Computed values

| crystal | symmetry | system | functional | result | measured |
|---|---|---|---|---|---|
| cryolite-type ScNa₃F₆ | - | - | r²SCAN+rVV10 | volumetric mass density 2.99 g/cm^3; ΔE vs. competing phases -15 meV/atom; cohesive energy 4.84 eV/atom | density = 2.87 g/cm³ (β, X-ray density, X-ray diffraction) |
| La5DyAl2 | Amm2 | pair: Dy La | a learned potential, in random cells that it relaxed and DFT didn't | MLIP ordering energy (MLIP-relaxed cells, no DFT relaxation) 1 meV/atom | - |
| OsS₂ | No. 58 | - | r2SCAN meta-GGA | average volume per atom 15.5 Å3/atom | OsS2 (Pa-3): volume = 14.79 Å³/atom (diffraction) |
| WCs₂O₄ | No. 62 | - | r2SCAN meta-GGA | volumetric mass density 5.19 g/cm^3; ΔE vs. competing phases -139 meV/atom; cohesive energy 5.33 eV/atom | - |
| ThCa₂S₃ | No. 164 | - | r2SCAN meta-GGA | volumetric mass density 4.87 g/cm^3; ΔE vs. competing phases 22 meV/atom; cohesive energy 5.46 eV/atom; D(E_F) 0.16 per eV per atom | - |
| NaLiTe | Pnma | - | HSE06+D3 | computed E_g (direct) 3.62 eV; volumetric mass density 3.95 g/cm^3; ΔE vs. competing phases -54 meV/atom | - |
| NbHgCsTe₄ | No. 82 | - | r2SCAN meta-GGA | ε_inf 6.88; lowest optical phonon frequency 25 cm⁻¹; highest Γ-point phonon frequency including LO–TO splitting 259 cm⁻¹; local-mode frequency of cesium with the rest of the lattice clamped 39 cm⁻¹ | - |
| LaSbO2Se | I4mm | - | HSE06 hybrid DFT | computed E_g 2.00 eV | - |
| ZnNiMgSi | No. 186 | - | r2SCAN meta-GGA | magnetization M 0.00 μ_B/atom | - |
| CdHgPtCs₂ | No. 71 | - | DFT (PBEsol) | ρ(300 K) for 8 nm × 8 nm wire 29.2 uOhm cm | - |
| Y3ZrH12 | Imm2 | - | r2SCAN meta-GGA | volumetric mass density 4.28 g/cm^3; ΔE vs. competing phases 14 meV/atom; cohesive energy 3.52 eV/atom; D(E_F) 0.10 per eV per atom | - |
| Mg₂LaCa | No. 225 | - | r2SCAN meta-GGA | E_f -0.12 eV/atom | - |